DFT results

crystal, space group, system, experimental value, method, remark, result
Ba₃Y₂O₆, I4/mmm, -, -, HSE06 hybrid DFT, -, "electron complexity factor (HSE06) 2.3; me* (HSE06, lightest direction) 0.85 m0; HSE06 minimum direct CB1–CB2 splitting near the CBM 1.97 eV; assured Fermi surface complexity factor for electrons from HSE06 2.3; assured conduction-band density of states effective mass at the HSE06 level 2.26 m0; minimum vertical separation between the two lowest conduction bands near the CBM (HSE06, up to 5 eV) 1.97 eV"
InZr2Te4, P2/m, -, -, r²SCAN+rVV10, -, crystallographic density Dx 5.80 g cm⁻³; formation energy with respect to competing phases 50 meV/atom; E_coh 4.38 eV atom⁻¹; DOS at the Fermi level 0.39 per eV per atom
Sm₃Ga₄, Immm, -, -, r2SCAN meta-GGA, -, formation energy per atom -0.8 eV atom⁻¹
X2-scandium oxyorthosilicate, -, Mg interstitial, -, "the study of a defect (r²SCAN, against HSE06's band edges)", -, "defect formation energy E_f (EF at midgap, most favorable chemical potentials) 0.41 eV; ΔEf of the interstitial (EF at mid-gap, μ of the pure element) -1.09 eV"
Ca₂Cu, Pnma, -, -, rev-vdW-DF2, -, cell volume per atom 29 Å³/atom
Gd2Ni2O5, P4/mmm, "(102) surface, another cut", -, r²SCAN+U, perhaps lowered by a distortion, γ_surf 0.7 J/m^2
BaZnB₂O₅, C2, (001) slab, -, the study of adsorption in HSE06+D4 (starting from r²SCAN's structures), -, adsorption energy ΔE_H calculated with HSE06+D4 1.53 eV
LaAu2, P6/mmm, -, -, r2SCAN meta-GGA, -, cell volume per atom 24 Å³/atom
Zr₅N₆, C2/m, -, -, r²SCAN+rVV10, -, surface energy for the energetically favored orientation and termination 1.54 J/m^2; WF of the most easily formed facet in its most stable termination 2.65 eV
Sr₂SBr₂, P-3m1, -, -, r²SCAN+rVV10, -, incompressibility 22 GPa
Ba₃SrNb₂O₉, P-3m1, -, -, r2SCAN meta-GGA, -, formation energy per atom -3.2 eV atom⁻¹
2H-TaTe2, P63/mmc, -, TaTe2 (C2/m): volume = 26.32 Å³/atom (diffraction), r²SCAN+rVV10, -, cell volume per atom 28 Å³/atom
BaGeTeO₆, P312, -, -, r²SCAN+rVV10, -, incompressibility 110 GPa
KSbO₃ (potassium metaantimonate), Fd-3m, -, KSbO3 (R-3): volume = 15.11 Å³/atom (diffraction), r²SCAN+rVV10, -, cell volume per atom 14 Å³/atom
Cu₁₆CoGa₁₅Se₂₄S₈, P1, -, -, r2SCAN meta-GGA, -, cell volume per atom 21 Å³/atom
Y₇In₈AlTe₁₆, R-3m, -, -, HSEsol, -, calculated band-gap energy 0.0 eV
Ag₂PbP₂O₇ (silver lead pyrophosphate), P-1, -, -, r2SCAN meta-GGA, -, incompressibility 36 GPa
RhGaGe, P2₁/m, (100) slab, -, r2SCAN meta-GGA, -, work function 4.6 eV
ScTe (scandium monotelluride), P6₃/mmc, (10-11) slab, -, r2SCAN meta-GGA, -, γ_surf 0.7 J/m^2
TaRu₅, P-62m, -, -, DFT-LDA, -, formation energy per atom -0.1 eV atom⁻¹
BiMg₇Ta₁₆O₄₈, Fmmm, (010) slab, -, r2SCAN meta-GGA, -, γ_surf 1.2 J/m^2
Ba3Au2, R-3, -, -, DFT (PBEsol), -, shear modulus 8 GPa; modulus of elasticity in tension 22 GPa
MnGe₂Se₄, C2/m, -, -, r²SCAN+rVV10, -, shear modulus 15 GPa; modulus of elasticity in tension 37 GPa
HgAl₂Te₄, I-4, -, "density = 5.81 g/cm³ (defect chalcopyrite, structure assignment marked uncertain)", r²SCAN+rVV10, -, crystallographic density Dx 5.63 g cm⁻³; formation energy with respect to competing phases -28 meV/atom; E_coh 3.04 eV atom⁻¹
Ca₂AuGa₅, Cmcm, -, -, r2SCAN meta-GGA, -, formation energy per atom -0.5 eV atom⁻¹
Sc₂Te₃ (scandium(III) telluride), Fddd, -, -, HSE06 hybrid DFT, -, calculated min. direct gap 0.60 eV; calculated band gap with SOC 0.25 eV
ZnIn2SnO6, R3, -, -, r2SCAN meta-GGA, -, incompressibility 166 GPa
Sr₂CaPd₃O₆, Fmmm, (012) slab, -, r2SCAN meta-GGA, may be polar, γ_surf 1.0 J/m^2
Cd₃In₂Se₆, R3, -, -, HSE06 hybrid DFT, -, calculated min. direct gap 1.67 eV
titanium dioxide(B), C2/m, "neutral O vacancy, oxygen chemical potential at its upper limit", -, r²SCAN+rVV10, -, formation energy E_f 5.5 eV
Ba₂Zn₃F₁₀, C2/m, (100) slab, -, r2SCAN meta-GGA, -, ionization energy 7.1 eV
MnFe₅, Amm2, -, -, r2SCAN meta-GGA, -, formation energy per atom 0.1 eV atom⁻¹